First-principles data

crystal	space group	case	functional	result	experiment
La2TiO5	Pnma	+1% biaxial strain in the (001) plane	PET-MAD-S 1.6 (machine-learned potential)	volume 15.6 Å³ per atom	unstrained La2TiO5 (Pnma): volume = 15.46 Å³/atom (293 K, diffraction)
ordered Hf₀.₅Zr₀.₅O₂	Pc	+1.5% biaxial strain parallel to (100), zero out-of-plane strain	vdW-DF	computed smallest direct gap 3.858 eV	-